{"formula": "Sb4AlP4As", "sg": "I-4m2", "case": "on the lattice of In4AlP4As", "xc": "r2SCAN", "remark": "without LO-TO splitting", "highest phonon wavenumber at q = 0 (without LO–TO splitting) [cm⁻¹]": 490}
{"formula": "alpha′-Ag3In", "sg": "Pm-3m", "case": "-1% uniaxial strain along [111]", "xc": "PET-OMAD-S (machine-learned potential)", "remark": "without LO-TO splitting", "highest phonon wavenumber at q = 0 (without LO–TO splitting) [cm⁻¹]": 159}
{"formula": "CsKPdC2", "sg": "P3m1", "xc": "sX-LDA", "remark": "without LO-TO splitting", "highest phonon wavenumber at q = 0 (without LO–TO splitting) [cm⁻¹]": 1981}
{"formula": "SrAgO2", "sg": "P4/mmm", "case": "+0.8% uniaxial strain along [001]", "xc": "BEEF-vdW", "remark": "without LO-TO splitting", "highest phonon wavenumber at q = 0 (without LO–TO splitting) [cm⁻¹]": 513}
{"formula": "ZrVI6", "sg": "P-31m", "case": "at 4 GPa", "xc": "r²SCAN+D3(BJ)", "remark": "not the ground state; without LO-TO splitting", "highest phonon wavenumber at q = 0 (without LO–TO splitting) [cm⁻¹]": 233}
{"formula": "BeCu2BrCl3", "sg": "Cm", "case": "-0.8% biaxial strain in the (010) plane", "xc": "r2SCAN", "remark": "without LO-TO splitting", "highest phonon wavenumber at q = 0 (without LO–TO splitting) [cm⁻¹]": 536}
{"formula": "Ge5Si3", "sg": "R3m", "case": "+2.4% uniaxial strain along [11-20], other dimensions held", "xc": "PET-OMAD-S (machine-learned potential)", "remark": "without LO-TO splitting", "highest phonon wavenumber at q = 0 (without LO–TO splitting) [cm⁻¹]": 388}
{"formula": "BiNbO4", "sg": "Cmc21", "case": "+0.75% uniaxial strain along [010]", "xc": "PBEsol", "remark": "without LO-TO splitting", "highest phonon wavenumber at q = 0 (without LO–TO splitting) [cm⁻¹]": 859, "experimental value": "unstrained BiNbO4 (Pnna): highest zone-centre phonon = 894 cm⁻¹ (powder, Raman scattering at room temperature)"}
{"formula": "Si3C", "sg": "C2/m", "case": "+1.5% biaxial strain in the (001) plane", "xc": "PET-OMat-S (machine-learned potential)", "remark": "without LO-TO splitting", "highest phonon wavenumber at q = 0 (without LO–TO splitting) [cm⁻¹]": 642}
{"formula": "WCu3", "sg": "Pm-3m", "case": "on the lattice of WRu3", "xc": "HSE06", "remark": "without LO-TO splitting", "highest phonon wavenumber at q = 0 (without LO–TO splitting) [cm⁻¹]": 176}
{"formula": "MnPdNi10", "sg": "C2/m", "xc": "r2SCAN", "remark": "without LO-TO splitting", "highest phonon wavenumber at q = 0 (without LO–TO splitting) [cm⁻¹]": 291}
{"formula": "Pd4Cu3", "sg": "R3", "xc": "r2SCAN", "remark": "without LO-TO splitting", "highest phonon wavenumber at q = 0 (without LO–TO splitting) [cm⁻¹]": 225}
{"formula": "ordered Cs0.5K0.5LiSnS2", "sg": "Cm", "xc": "HSE06", "remark": "without LO-TO splitting", "highest phonon wavenumber at q = 0 (without LO–TO splitting) [cm⁻¹]": 446}
{"formula": "ordered YP0.25Sb0.75", "sg": "Cmmm", "xc": "PBEsol", "remark": "without LO-TO splitting", "highest phonon wavenumber at q = 0 (without LO–TO splitting) [cm⁻¹]": 234}
{"formula": "Ti3ReNi2", "sg": "P4/mmm", "case": "-3% uniaxial strain along [100]", "xc": "PBEsol", "remark": "without LO-TO splitting", "highest phonon wavenumber at q = 0 (without LO–TO splitting) [cm⁻¹]": 295}
{"formula": "Zn3Cd2In2S8", "sg": "F222", "case": "-2.4% biaxial strain in the (001) plane", "xc": "HSEsol", "remark": "without LO-TO splitting", "highest phonon wavenumber at q = 0 (without LO–TO splitting) [cm⁻¹]": 351}
{"formula": "RbNaH2I4", "sg": "I222", "xc": "MACE-MPA-0 (machine-learned potential)", "remark": "without LO-TO splitting", "highest phonon wavenumber at q = 0 (without LO–TO splitting) [cm⁻¹]": 925}
{"formula": "SrMgCo2Si2", "sg": "P-3m1", "xc": "PET-OMat-S (machine-learned potential)", "remark": "without LO-TO splitting", "highest phonon wavenumber at q = 0 (without LO–TO splitting) [cm⁻¹]": 376}
{"formula": "CsNbI6", "sg": "R-3m", "xc": "r²SCAN+D3(BJ)", "remark": "without LO-TO splitting", "highest phonon wavenumber at q = 0 (without LO–TO splitting) [cm⁻¹]": 182}
{"formula": "Mn", "sg": "R-3m", "case": "+2% biaxial strain in the (0001) plane, other dimensions held", "xc": "r2SCAN", "remark": "without LO-TO splitting", "highest phonon wavenumber at q = 0 (without LO–TO splitting) [cm⁻¹]": 271}
{"formula": "3R-MoSe2", "sg": "R3m", "case": "+0.5% uniaxial strain along [1-100]", "xc": "HSE06+D3", "remark": "without LO-TO splitting", "highest phonon wavenumber at q = 0 (without LO–TO splitting) [cm⁻¹]": 370, "experimental value": "MoSe2 (bilayer, P63/mmc): highest zone-centre phonon = 354 cm⁻¹ (few layers, 2 layers, 4 K, near-resonant Raman)"}
{"formula": "In4P2AsSb", "sg": "P3m1", "case": "-2% biaxial strain in the (0001) plane", "xc": "vdW-DF2", "remark": "without LO-TO splitting", "highest phonon wavenumber at q = 0 (without LO–TO splitting) [cm⁻¹]": 275}
{"formula": "CaLaAgGa", "sg": "F-43m", "case": "on the lattice of CaLaCuGa", "xc": "HSEsol", "remark": "without LO-TO splitting", "highest phonon wavenumber at q = 0 (without LO–TO splitting) [cm⁻¹]": 189}
{"formula": "ZnY3N", "sg": "Pmmm", "case": "on the lattice of MgY3N", "xc": "HSE12s", "remark": "without LO-TO splitting", "highest phonon wavenumber at q = 0 (without LO–TO splitting) [cm⁻¹]": 361}